Simulation summary

Au3Cu7 (#12) | EAM (force field) (remark: without LO-TO splitting) | highest zone-center phonon frequency 217 cm⁻¹
NaBe4As3 (#123) | PET-OMAD-S (machine-learned potential) (remark: without LO-TO splitting) | highest zone-center phonon frequency 555 cm⁻¹
BaMg2Si2O7 (#15), uniaxial [100] strain of +1% | DFT (PBEsol) (remark: without LO-TO splitting) | highest zone-center phonon frequency 1012 cm⁻¹
NiCu6 (#12) | MACE-MPA-0 (machine-learned potential) (remark: without LO-TO splitting) | highest zone-center phonon frequency 238 cm⁻¹
C6H16Cu2N2O12 (#2) | r2SCAN+D3(BJ) (remark: without LO-TO splitting) | highest zone-center phonon frequency 3560 cm⁻¹
AsSeCl (#11) | vdW-DF2 (remark: without LO-TO splitting) | highest zone-center phonon frequency 235 cm⁻¹
Ga4PAsBiSb (#6) | PET-MAD-S 1.6 (machine-learned potential) (remark: without LO-TO splitting) | highest zone-center phonon frequency 340 cm⁻¹
Mn2NiPd (#129) | DFT (PBEsol) (remark: not the ground state; without LO-TO splitting) | highest zone-center phonon frequency 316 cm⁻¹
magnesium sulfide (MgS) (#186) | DFT (PBEsol) (remark: without LO-TO splitting) | highest zone-center phonon frequency 394 cm⁻¹ [measured: MgS (Fm-3m): highest zone-centre phonon = 240 cm⁻¹ (infrared spectroscopy)]
PdNiCuSn (#47) | optB86b-vdW (remark: without LO-TO splitting) | highest zone-center phonon frequency 225 cm⁻¹
PtRhNi (#156) | SevenNet-0 (machine-learned potential) (remark: without LO-TO splitting) | highest zone-center phonon frequency 278 cm⁻¹
Ti4MoCN2 (P-6m2) | GFN1-xTB (tight binding) (remark: without LO-TO splitting) | highest zone-center phonon frequency 480 cm⁻¹
C6H3I3 (#19), 4.5 GPa | r2SCAN+D3(BJ) (remark: without LO-TO splitting) | highest zone-center phonon frequency 3204 cm⁻¹
MoGa12 (#204) | PET-OMat-S (machine-learned potential) (remark: without LO-TO splitting) | highest zone-center phonon frequency 196 cm⁻¹
Ba2CaRu3O9 (R-3m) | SevenNet-l3i5 (machine-learned potential) (remark: without LO-TO splitting) | highest zone-center phonon frequency 660 cm⁻¹
Fe4NiAl5 (P4/mmm) | EAM (force field) (remark: without LO-TO splitting) | highest zone-center phonon frequency 281 cm⁻¹
C34H20F4O2 (#2), 3 GPa | rVV10 (remark: without LO-TO splitting) | highest zone-center phonon frequency 3174 cm⁻¹
C8H10ClN3O (P-1), at 1.5 GPa | r2SCAN+D3(BJ) (remark: without LO-TO splitting) | highest zone-center phonon frequency 3584 cm⁻¹
Fe3CoNi2 (C2/m) | SevenNet-0 (machine-learned potential) (remark: without LO-TO splitting) | highest zone-center phonon frequency 267 cm⁻¹
LuZr4In (#65) | PET-MAD-S 1.6 (machine-learned potential) (remark: without LO-TO splitting) | highest zone-center phonon frequency 157 cm⁻¹
AlNbO4 (Cmcm) | SevenNet-l3i5 (machine-learned potential) (remark: without LO-TO splitting) | highest zone-center phonon frequency 924 cm⁻¹
PtSc2SnO6 (#146) | MACE-MPA-0 (machine-learned potential) (remark: without LO-TO splitting) | highest zone-center phonon frequency 581 cm⁻¹
InB3NP3 (#6) | GFN1-xTB (tight binding) (remark: without LO-TO splitting) | highest zone-center phonon frequency 958 cm⁻¹
La2CrCu3P4 (#115) | MACE-MPA-0 (machine-learned potential) (remark: without LO-TO splitting) | highest zone-center phonon frequency 265 cm⁻¹
Pt3Mg7 (#229) | MACE-MPA-0 (machine-learned potential) (remark: without LO-TO splitting) | highest zone-center phonon frequency 297 cm⁻¹
Pb7SSe4Te2 (#166) | PET-OMat-S (machine-learned potential) (remark: without LO-TO splitting) | highest zone-center phonon frequency 185 cm⁻¹
AgHgPS2O2 (#5) | DFT (PBEsol) (remark: without LO-TO splitting) | highest zone-center phonon frequency 1082 cm⁻¹
Ag2CuAl2 (#12) | PET-OMat-S (machine-learned potential) (remark: without LO-TO splitting) | highest zone-center phonon frequency 269 cm⁻¹
ZrMnPd6 (P4/mmm) | MACE-MPA-0 (machine-learned potential) (remark: without LO-TO splitting) | highest zone-center phonon frequency 192 cm⁻¹
Mg3S2Te (Immm) | PET-OMAD-S (machine-learned potential) (remark: without LO-TO splitting) | highest zone-center phonon frequency 298 cm⁻¹
Cu2Al2SSe3 (#1) | PET-OMat-S+D3(BJ) (machine-learned potential) (remark: without LO-TO splitting) | highest zone-center phonon frequency 427 cm⁻¹
Mg3Al3Si2TaO14 (#150) | MACE-MPA-0 (machine-learned potential) (remark: without LO-TO splitting) | highest zone-center phonon frequency 983 cm⁻¹